At the r2SCAN+rVV10 level, Br2I2In3Tl in P21/m, No. 11 shows an effective hole mass mh* along the direction of largest mass of 1.08 m₀, a VB1–VB2 splitting at the VBM of 0.25 eV, a closest approach in energy of the next band to the lowest conduction band in the vicinity of the CBM of 0.43 eV, a smallest energy separation to the next band among states near the valence band maximum of 0.00 eV and a mean effective mass m* of the heavier charge carrier of 0.32 m₀.

According to r2SCAN+rVV10, F2OP2Si in P-1, No. 2 has a calculated Kane energy parameter of the lowest vertical band-to-band transition of 0.00 eV.

At the DFT (r2SCAN) level, Rb2SnF6 (rubidium hexafluorostannate) in Fm-3m, No. 225 shows a density of 4.03 g cm⁻³, a formation energy with respect to competing phases of 34 meV per atom and a crystal binding energy relative to isolated atoms of 4.08 eV per atom.

According to hybrid DFT (HSE06), PbTiO3 (PTO) in Cmcm, No. 63 has a calculated minimum vertical gap between the valence and conduction bands of 2.93 eV.

According to PBEsol, for the best-conducting or the mean polarisation, B6CrV2 in P6/mmm, No. 191 (wavelength: 633, thickness: 10) (remark: above a zero of ε1 at 5.59 eV that is too damped to count) has a lowest plasmon energy (best-conducting or mean polarization) of 11.23 eV.

According to DFT (r2SCAN), PaSi3 in Pm-3m, No. 221 has a density of 7.58 g cm⁻³, a formation energy with respect to competing phases of 50 meV per atom, a crystal binding energy relative to isolated atoms of 5.44 eV per atom and a DOS at the Fermi level of 0.59 per eV per atom.

According to DFT (r2SCAN), Ba4OSb2 in I4mm, No. 107 has a volume per atom of 36.7 Å^3/atom. Measurements on Ba4OSb2 (I4/mmm) find a volume of 33.55 Å³/atom (diffraction).

At the DFT (r2SCAN) level, H2RhSr in P4/mmm, No. 123 shows a net magnetization of 0.00 Bohr magnetons per atom.

At the r2SCAN+D4 level, Ag2Br6Te in R-3, No. 148 shows a net magnetization of 0.00 Bohr magnetons per atom.

At the r2SCAN+rVV10 level, NiAsP in Pmn21 shows a density of 6.14 g cm⁻³, a formation energy with respect to competing phases of 21 meV per atom, a crystal binding energy relative to isolated atoms of 4.20 eV per atom and a DOS at the Fermi level of 0.32 per eV per atom.

According to r2SCAN+rVV10, Na2BaP2 in I4/mmm has a net magnetization of 0.00 Bohr magnetons per atom.

According to r2SCAN+rVV10, Cs2Ge3O9Ti in R32, No. 155 has a volume per atom of 17.2 Å^3/atom. In the lab, Cs2Ge3O9Ti (P63/m) shows a volume of 15.46 Å³/atom (diffraction).

According to DFT (r2SCAN), KNPt2 in P4/mmm, No. 123 has a formation enthalpy of 0.11 eV per atom.

At the r2SCAN+rVV10 level, Cl6CrCs2Na in Fm-3m, No. 225 shows a formation enthalpy of -2.08 eV per atom.

At the DFT (PBEsol) level, Pd2CuZn in Fm-3m shows a ρ(300 K) with SOC for 8 nm × 8 nm wire of 30.3 uOhm cm.

According to DFT (r2SCAN), RhCuZn2 in Fm-3m has a formation enthalpy of -0.31 eV per atom.

At the DFT (r2SCAN) level, BaHfS3 (barium hafnium sulfide) in P63/mmc, No. 194 shows a net magnetization of 0.00 Bohr magnetons per atom.

According to DFT (r2SCAN), O4SbSc in Cmmm, No. 65 (remark: without LO-TO splitting) has a top zone-centre optical mode of 772 cm-1.

At the PET-MAD, harmonic, on a structure that the potential relaxed and DFT didn't level, GeRh3 in Pm-3m, No. 221 shows a lowest zone-center optical phonon frequency (MLIP, imaginary shown as negative) of 116 cm-1, a highest Γ-point phonon frequency without LO-TO splitting (machine-learning potential) of 242 cm-1, a MLIP-predicted frequency of the softest cell-doubling mode (negative for an unstable mode) of -103 cm-1, a frequency of the most unstable phonon mode with a machine-learned interatomic potential (negative, or 0 if all modes are stable) of -103 cm-1 and a MLIP maximum phonon frequency of 296 cm-1.

At the HSE06+D3 level, As2CaMg2 in P-3m1, No. 164 shows a formation enthalpy of -1.12 eV per atom.

According to DFT (r2SCAN), CoSn2 (cobalt distannide) in I4/mcm, No. 140 has a volume per atom of 18.1 Å^3/atom. Measurements on it find a volume of 18.42 Å³/atom (diffraction).

According to r2SCAN+rVV10, Cs2Ca2O3 in P21/c has a density of 4.32 g cm⁻³, a formation energy with respect to competing phases of 105 meV per atom and a crystal binding energy relative to isolated atoms of 4.36 eV per atom.

According to DFT (r2SCAN), LiTl2 in I4/mmm, No. 139 has a net magnetization of 0.00 Bohr magnetons per atom.

At the DFT (r2SCAN) level, CoGa6Ni4 in P4/mmm, No. 123 shows a density of 8.49 g cm⁻³, a formation energy with respect to competing phases of 81 meV per atom, a crystal binding energy relative to isolated atoms of 3.98 eV per atom and a DOS at the Fermi level of 0.52 per eV per atom.

According to DFT (r2SCAN), MgTi2O2 in R-3m has a formation enthalpy of -2.33 eV per atom.

At the r2SCAN, for the best-conducting or the mean polarisation level, In2LiRh in Fm-3m, No. 225 (remark: above a zero of ε1 at 2.08 eV that is too damped to count) shows a lowest plasmon energy (best-conducting or mean polarization) of 11.94 eV.

At the DFT (r2SCAN) level, BrI3RbTl in I4mm, No. 107 shows a formation enthalpy of -0.90 eV per atom.

According to DD-r2SCANH with spin-orbit coupling, NaIn(CO3)2 in R-3 has an excess of the smallest direct bandgap over the fundamental bandgap at the DD-r2SCANH level of 0.89 eV.

According to hybrid DFT (HSE06), AlN in Fm-3m has a calculated E_gap of 6.14 eV. Experiment gives AlN (P63mc) a band gap of 6.19 eV (7 K).

At the r2SCAN+rVV10 level, STa2 in P4/nmm, No. 129 shows a net magnetization of 0.00 Bohr magnetons per atom.

At the DFT (r2SCAN) level, RuSb in Pnma, No. 62 shows a density of 10.00 g cm⁻³, a formation energy with respect to competing phases of 65 meV per atom, a crystal binding energy relative to isolated atoms of 4.57 eV per atom and a DOS at the Fermi level of 0.94 per eV per atom.

According to DFT (r2SCAN), NaNbWO6 in R3 has a high-frequency dielectric constant of 5.03, a wavenumber of the lowest optical phonon at the Γ point of 74 cm-1, a wavenumber of the highest vibrational mode at the Brillouin zone center with TO–LO splitting of 998 cm-1 and a mean polar phonon frequency of 115 cm-1.